La2Se3S (Imm2) was studied in r2SCAN, where its mean nearest-neighbour distance of S equals 2.251 Å.

Within rSCAN, orthorhombic Al4P2AsSb (No. 25) is found to have a hole effective mass m_h* harmonically averaged over directions of 0.367 m_0.

rhombohedral Sr2TeBr2 (No. 166) (+0.75% [0001] uniaxial strain) was studied in HSE06+D3, where its calculated lowest direct bandgap equals 4.010 eV, its energy difference ΔE with respect to the unstrained lattice equals 0.016 meV per atom and its σ (uniaxial, tension positive) equals 0.093 GPa.

V3Mn2Fe (P4/mmm) was studied in PBEsol, where its min. optical phonon freq. at Γ (imag. as negative) equals 128.2 cm⁻¹.

Within PBEsol, hexagonal ScTe (No. 194) (4.5 GPa) is found to have a volume of 23 Å³/atom. In experiments on ScTe (P63/mmc) at ambient pressure, the volume is 24.71 Å³/atom (293 K, diffraction).

tetragonal TlBaLiSb2 (No. 119) (same cell size and shape as LiBaInSb2) was studied in PBEsol, where its D(E) averaged from about 0.2 eV below to about 0.2 eV above E_F equals 0.208 states/eV per atom.

tetragonal Cu2TiZrSi4 (No. 99) was studied in LDA, where its D(E) averaged from about 0.2 eV below to about 0.2 eV above E_F equals 0.442 states/eV per atom.

dehydroxylated pyrophyllite (Al2Si4O11) (No. 2) (+0.75% isotropic strain within the (001) plane) was studied in evGW@r2SCAN, where its calculated energy band gap equals 8.4 eV.

rhombohedral Nb2ZrC2 (No. 166) was studied in vdW-DF-cx, where its enthalpy of formation equals -0.7 eV per atom.

rock-salt CaO (No. 225) (+1.6% isotropic strain within the (111) plane) was studied in r2SCAN, where its lattice parameter along the a axis equals 4.832 Å, its crystallographic density D_x equals 3.304 g cm⁻³, its average nearest-neighbor distance equals 2.416 Å, its shortest O nearest-neighbour distance equals 2.416 Å, its distance from O to its farthest first-shell neighbor equals 2.416 Å and its strain along the (111) plane normal equals -0.920 %. As measured, unstrained CaO (fcc, Fm-3m) has a = 4.811 Å (298 K). As measured, unstrained CaO (lime, cubic, Fm-3m) has a density of 3.4 g/cm³.

Within SOGGA, monoclinic Sn2Mg2P3As (No. 5) (+1.5% isotropic strain within the (001) plane) is found to have an energy difference ΔE with respect to the unstrained lattice of 3.028 meV per atom and a mean biaxial stress (tension positive) of 1.286 GPa.

orthorhombic GaHg3Ba2 (No. 25) (same cell size and shape as Ba2Ag3Ga) was studied in PBEsol, where its calculated energy band gap equals 0.0 eV.

TaZn3 (Pm-3m) was studied in PBEsol, where its electron-phonon coupling constant λ equals 0.189 and its electronic mean free path at T = 300 K equals 14.61 nm.

K2NaSbO4 (I-4) was studied in LDA (remark: doubtful: it relaxed to a cell whose proportions differ from the given one's by over 8%), where its hole effective mass m_h* harmonically averaged over directions equals 5.545 m_0.

Within SevenNet-0 (machine-learned potential), Ti2SiGeO8 (I-4m2) is found to have a volume of 10 Å³/atom.

Within PBEsol, trigonal PbAgLiF6 (No. 149) is found to have a min. optical phonon freq. at Γ (imag. as negative) of -26.25 cm⁻¹.

Within rVV10, YHI2 (P63/mmc) is found to have a volume of 27 Å³/atom.

Within HISS, monoclinic GaIn5As2P4 (No. 5) is found to have a calculated energy band gap of 1.7 eV.

trigonal TaVCSe2 (No. 156) was studied in OFR2 (remark: doubtful: it includes the strain energy of another functional's geometry), where its enthalpy of formation equals -0.8 eV per atom.

Within HSE06, trigonal Zr4Si2CN (No. 164) (same cell size and shape as Ti4Si2CN) is found to have a min. optical phonon freq. at Γ (imag. as negative) of 122.5 cm⁻¹.

Within HISS, monoclinic SrSe4 (No. 15) (remark: doubtful: this method may have relaxed the cell to another structure than the given one) is found to have a min. optical phonon freq. at Γ (imag. as negative) of 12.61 cm⁻¹.

Within PBEsol, trigonal CdMgSSe (No. 156) (1.5 GPa) is found to have a lattice parameter along the a axis of 4.137 Å, a lattice constant c of 6.678 Å, a crystallographic density D_x of 4.156 g cm⁻³, an average nearest-neighbor distance of 2.475 Å, a shortest S nearest-neighbour distance of 2.425 Å and a distance from S to its farthest first-shell neighbor of 2.520 Å.

Within PBEsol, tetragonal Au2BaB2 (No. 139) is found to have a volume of 19 Å³/atom.

Within HSE06+D3, rhombohedral CdSiS3 (No. 148) (same cell size and shape as ZnSiS3) is found to have a calculated lowest direct bandgap of 2.475 eV.

Within HISS, tetragonal ZnMgTi2Lu4N2 (No. 139) (same cell size and shape as Sc4Ti2MgZnN2) is found to have a calculated energy band gap of 0.0 eV.

Within SOGGA, trigonal RuPbTeO6 (No. 149) is found to have an enthalpy of formation of -1.1 eV per atom.

hexagonal Ni3La2Ge (No. 187) (+0.5% isotropic strain within the (0001) plane) was studied in PBEsol (remark: without LO-TO splitting), where its highest phonon wavenumber at q = 0 (without LO–TO splitting) equals 243 cm⁻¹.

Within MACE-MPA-0+D3(BJ) (machine-learned potential), rhombohedral In2CdSiO6 (No. 146) is found to have an arithmetic mean of the Voigt and Reuss shear moduli of 64.93 GPa, a Young's modulus (Voigt–Reuss–Hill average) of 171.9 GPa, an elastic constant C11 of 295.2 GPa, an elastic constant C12 of 152.1 GPa, an elastic constant C13 of 94.22 GPa and an elastic constant C33 of 222.8 GPa.

Within r2SCAN, tetragonal BiIn2Pt4Ti4Sb (No. 82) (+1.5% [110] uniaxial strain) is found to have an energy difference ΔE with respect to the unstrained lattice of 2.106 meV per atom and a σ (uniaxial, tension positive) of 2.249 GPa.

monoclinic ZnMgCdSSe2 (No. 9) (+1.5% [010] uniaxial strain) was studied in HSE06, where its calculated lowest direct bandgap equals 2.639 eV.

Within HSE06+D3, Sb2Se2BrCl (Pm) is found to have a calculated energy band gap of 1.5 eV.

Within PBEsol, orthorhombic TaScO4 (No. 65) (remark: doubtful) is found to have a CBM effective mass of 0.86 m_0.